Simulation summary

TlAgSiSe4 [I-4, #82]
functional: PBEsol
electron band mass: 0.08 m0

PbBrI [R-3m, #166], +1% biaxial strain in the (0001) plane
functional: r²SCAN+D3(BJ)
remark: without LO-TO splitting
top zone-centre optical mode: 131 cm^-1

Cu2CaSi2 [Fmmm, #69]
functional: PET-OMAD-S (machine-learned potential)
bulk modulus: 96 GPa
observed: Cu2CaSi2 (I4/mmm): bulk modulus = 93 GPa

GaAgTi [P4/nmm, #129]
functional: r2SCAN
computed energy band gap: 0.00 eV

W10ScY [C2/m, #12]
functional: PBEsol
N(E) within ~0.4 eV of EF: 0.651 states/eV per atom
shear modulus (VRH average): 105.4 GPa
E_VRH: 275.6 GPa
maximum phonon frequency at Γ (simulation cell): 296.4 cm^-1
enthalpy of mixing ΔH_mix from the Cmmm end members ScW5 and YW5: 3.742 meV per atom
Hill-averaged Poisson ratio: 0.308

AlGa7N5As3 [P3m1, #156]
functional: r2SCAN
bulk modulus: 121 GPa

Hg2Zn4S5Se [R3m]
functional: SCAN0
computed energy band gap: 2.38 eV

CuMoCo [P4/nmm, #129]
functional: HSE06
formation energy from the elements: 0.49 eV per atom

BaMgAsF [P4/nmm], on the lattice of BaMgPF
functional: HSE06
computed minimum direct energy gap: 2.221 eV

Ta2AlC MAX phase [P63/mmc]
functional: PET-MAD-S 1.6 (machine-learned potential)
remark: without LO-TO splitting
top zone-centre optical mode: 608 cm^-1

Cu3Ni [Cmmm, #65]
functional: EAM (force field)
energy per atom referenced to the I4/mmm structure: -0.070 meV per atom

VTlBa2O6 [I4/m, #87]
functional: SevenNet-0 (machine-learned potential)
remark: without LO-TO splitting
top zone-centre optical mode: 744 cm^-1

Pb2ZrCGe2 [I-4m2, #119]
functional: HSE06
remark: without LO-TO splitting
top zone-centre optical mode: 534 cm^-1

3C-SiC [F-43m], +0.5% biaxial strain in the (111) plane
functional: PBEsol
remark: without LO-TO splitting
top zone-centre optical mode: 786 cm^-1
observed: unstrained SiC (3C (zinc blende), F-43m): highest zone-centre phonon = 797.5 cm⁻¹ (292 K, FTIR reflectance)

4H-stannic sulfide, -1% biaxial strain in the (0001) plane
functional: r²SCAN+D3(BJ)
computed minimum direct energy gap: 1.897 eV
observed: unstrained SnS2 (CdI2 type (C6), P-3m1): smallest direct gap = 2.88 eV (direct transition, optical absorption)

WHfVO6 [P312]
functional: r2SCAN
remark: not the ground state
shear modulus (VRH average): 122.6 GPa
E_VRH: 312.5 GPa
stiffness matrix element C11: 372.8 GPa
stiffness matrix element C12: 153.7 GPa
stiffness matrix element C13: 174.5 GPa
stiffness matrix element C33: 329.2 GPa

Mg2Cd3Se3Te2 [R3m]
functional: r²SCAN+SOC
directionally averaged hole effective mass (harmonic mean): 0.292 m0

AlInSc2N4 [P3m1, #156]
functional: LDA+SOC
lowest zone-center optical phonon frequency (negative if imaginary): 85.78 cm^-1

BaSbSi [P-6m2, #187]
functional: PBEsol
formation energy from the elements: -0.45 eV per atom

Sn2CdPbSe4 [P2/m, #10], +1.5% uniaxial strain along [100], other dimensions held
functional: PBEsol
lowest zone-center optical phonon frequency (negative if imaginary): 31.27 cm^-1

Ce2N2S [P-3m1]
functional: PET-OMat-S (machine-learned potential)
stiffness matrix element C44: 65.83 GPa
Hill-averaged Poisson ratio: 0.278
longitudinal sound speed in the polycrystalline material: 5.423 km/s
isotropic aggregate VS: 3.006 km/s
elastic-constant Debye temperature TD: 381.2 K

Mg5S3Se2 [Cm, #8], -2.4% biaxial strain in the (001) plane
functional: DD-PBE0
computed minimum direct energy gap: 4.550 eV

GaNi2Mo [P4/mmm, #123]
functional: WC
N(E) within ~0.2 eV of EF: 0.856 states/eV per atom

Hg3ZnTe4 [Pm], -3.6% uniaxial strain along [100], other dimensions held
functional: PET-MAD-S 1.6+D3(BJ) (machine-learned potential)
remark: without LO-TO splitting
top zone-centre optical mode: 193 cm^-1